{"formula": "monoclinic GeSi2O6", "sg": "No. 5", "case": "[001] axis strained uniaxially by +1%", "xc": "PET-OMat-S (machine-learned potential)", "average volume per atom [Å3/atom]": 13.7}
{"formula": "orthorhombic ordered Ba0.5Sr0.5RuO3", "sg": "No. 44", "case": "(001) in-plane biaxial strain of -0.5%", "xc": "SevenNet-0 (machine-learned potential)", "strain energy [meV atom⁻¹]": 0.425, "mean in-plane stress σ∥ (positive = tensile) [GPa]": -1.069}
{"formula": "fluorite-type platinum dialuminide", "xc": "MS2", "average volume per atom [Å3/atom]": 17.1, "expt.": "volume = 17.20 Å³/atom (diffraction)"}
{"formula": "orthorhombic InB2Sb3", "sg": "No. 44", "xc": "PET-MAD-S 1.6 (machine-learned potential)", "E_form [eV atom⁻¹]": 0.28}
{"formula": "monoclinic SrSn3O4", "sg": "No. 8", "case": "using the CdSn3O4 cell parameters", "xc": "rev-vdW-DF2", "theoretical Eg^dir [eV]": 1.029}
{"formula": "rhombohedral AlGaMgO4", "sg": "No. 160", "case": "(11-20) in-plane biaxial strain of +1.2%", "xc": "r2SCAN+D3(BJ)", "theoretical Eg^dir [eV]": 3.555}
{"formula": "trigonal ordered Cd0.5Zn0.5S0.5Se0.5", "sg": "No. 156", "case": "+2.4% biaxial strain parallel to (0001), zero out-of-plane strain", "xc": "PBE+D3(BJ)", "theoretical bandgap [eV]": 1.12, "expt.": "Cd0.5Zn0.5S0.5Se0.5 (wurtzite, P63mc): band gap = 2.43 eV (film, 300 K, optical transmission)"}
{"formula": "monoclinic Mg5ZnO6", "sg": "No. 12", "case": "(001) in-plane biaxial strain of +2.4%", "xc": "PBE+D3", "conduction-band effective mass [m0]": 0.31}
{"formula": "Sn2CSiO8", "sg": "C2", "case": "+2% biaxial strain in the (100) plane", "xc": "PET-OMat-S (machine-learned potential)", "strain energy [meV atom⁻¹]": 1.493, "mean in-plane stress σ∥ (positive = tensile) [GPa]": 0.844}
{"formula": "monoclinic OsFeNi6", "sg": "No. 12", "case": "(001) in-plane biaxial strain of -1.5%", "xc": "PBE", "cell parameter a [angstrom]": 7.928, "unit-cell parameter b [angstrom]": 3.500, "unit-cell parameter c [angstrom]": 7.213, "D_calc [g/cm^3]": 11.06, "mean nearest-neighbour (NN) spacing [angstrom]": 2.492, "minimum distance from Os to its nearest neighbors [angstrom]": 2.498}
{"formula": "hcp magnesium", "sg": "No. 194", "xc": "PBE+D3(BJ)", "average volume per atom [Å3/atom]": 21.6, "expt.": "volume = 23.79 Å³/atom (diffraction)"}
{"formula": "ScTeCl", "case": "atomically thin sheet, biaxially strained in plane by +1%", "xc": "HSEsol", "theoretical Eg^dir [eV]": 2.389}